compound; symmetry; system; theory; remark; result; experiment
Ge1 Si1; R-3m; neutral antisite Si on the Ge sublattice, 52-atom host supercell; HSE06; doubtful: the step to a band edge, which was taken from another method's bands, may not hold here; "calculated largest spacing between adjacent energy levels near the Fermi level 1.114 eV; calculated HOMO-LUMO gap 1.114 eV"; Si0.5Ge0.5 (alloy, amorphous): optical gap = 1.43 eV (film, hydrogenated a-Si,Ge:H, about 50 at.% Ge, magnetron sputtered, Tauc plot)
theta-aluminium oxide; -; -; HSE06@PBE; -; "calculated largest spacing between adjacent energy levels near the Fermi level 6.493 eV; calculated HOMO-LUMO gap 6.493 eV"; band gap = 7.4 eV (θ)
cuprite dicopper oxide; -; -; HSE06; -; "calculated largest spacing between adjacent energy levels near the Fermi level 1.958 eV; calculated HOMO-LUMO gap 1.958 eV"; band gap = 2.17 eV (0 K)
GaP (gallium(III) phosphide); P3m1; Pb substitutional on Ga, 1 in every 18 substituted; PBE0; doubtful; "calculated largest spacing between adjacent energy levels near the Fermi level 0.980 eV; total spin magnetic moment of the cell 1 μB"; undoped GaP (zincblende, F-43m): band gap = 2.27 eV (300 K)
Cd2 Ga1 P4 Ta1; Pmm2; Si substitutional on P (next to 2 Cd and 2 Ta), 1 in every 16 substituted; PBE0; -; "calculated largest spacing between adjacent energy levels near the Fermi level 1.052 eV; calculated HOMO-LUMO gap 1.052 eV; total spin magnetic moment of the cell 1 μB; maximum local spin moment 0.160 μB"; -
Al4Se3S; P3m1; Sn substituting for Al (site 1 of 4), 1 in 16; r²SCAN+D3(BJ); -; "calculated largest spacing between adjacent energy levels near the Fermi level 1.151 eV; calculated HOMO-LUMO gap 0.000 eV"; -
HfTiO4 (hafnium titanate); Pmc21; -; HSE06; -; "calculated largest spacing between adjacent energy levels near the Fermi level 4.306 eV; calculated HOMO-LUMO gap 4.306 eV"; HfTiO4 (orthorhombic, Pbcn): optical gap = 3.42 eV (film, annealed, indirect allowed transition, XPS Hf:Ti 0.38:0.62, optical absorption)
Mo3S4Se2; -; sheet; RPBE; -; "calculated largest spacing between adjacent energy levels near the Fermi level 1.731 eV; calculated HOMO-LUMO gap 1.731 eV"; -
Bi1 Sb1 Se4 Sn1; -; two-dimensional structure; PBE; -; "calculated largest spacing between adjacent energy levels near the Fermi level 0.648 eV; calculated HOMO-LUMO gap 0.648 eV"; -
rhombohedral BaTiO3; R3m; neutral Ti-on-Ba antisite, 35-atom cell; PBEsol; doubtful: the moment doesn't fit the electron count, so bands are partly filled on this k-mesh; "calculated largest spacing between adjacent energy levels near the Fermi level 2.063 eV; calculated HOMO-LUMO gap 0.000 eV"; BaTiO3 (perovskite): band gap = 3.2 eV (approximate, undoped)
PbBr2; P63mc; -; HSE06@PBE; -; "calculated largest spacing between adjacent energy levels near the Fermi level 3.308 eV; calculated HOMO-LUMO gap 3.308 eV"; PbBr2 (Pnma): band gap = 4.1 eV (8 K, two-photon excitation spectroscopy)
AlS (aluminium monosulfide); P63mc; -; PBE+D3(BJ); -; "calculated largest spacing between adjacent energy levels near the Fermi level 1.400 eV; calculated HOMO-LUMO gap 1.400 eV"; -
Ge1 O4 Si1; Cmmm; -1.5% biaxial strain in the (001) plane, {001} in the parent tetragonal cell; RPBE; -; "calculated largest spacing between adjacent energy levels near the Fermi level 3.280 eV; calculated HOMO-LUMO gap 3.280 eV"; -
Ag1 Cu1 H4 Li2 O4; P2; Mg substitutional on Li (site 2 of 2), 1 in every 4 substituted; MS2; -; "calculated largest spacing between adjacent energy levels near the Fermi level 0.262 eV; calculated HOMO-LUMO gap 0.000 eV"; -
Hf1 O8 Zr3; Amm2; -; mBJ; -; "calculated largest spacing between adjacent energy levels near the Fermi level 5.150 eV; calculated HOMO-LUMO gap 5.150 eV"; -
cubic double perovskite caesium silver indium bromide; -; Se substitutional on Br, 16.7% Se doping; LDA; -; "calculated largest spacing between adjacent energy levels near the Fermi level 0.364 eV; calculated HOMO-LUMO gap 0.000 eV"; undoped Cs2AgInBr6 (Fm-3m): optical gap = 2.36 eV (powder, diffuse reflectance)